- rhombohedral HfZr2V2N5 (space group R-3m, No. 166), neutral nitrogen vacancy (next to 3 Hf and 3 V), 40-atom cell: PBEsol+DMFT largest lasting moment of a d shell in the paramagnet 2.000 μB, largest instantaneous moment of a d shell 2.460 μB
- monoclinic Pd2In (space group C2/m, No. 12): HSE06 (remark: doubtful: it includes the strain energy of another functional's geometry) energy of formation -0.7 eV per atom [lab value: Pd2In (Pnma): formation enthalpy = -181.2 kJ/mol (powder, 320 K, liquid-tin solution calorimetry)]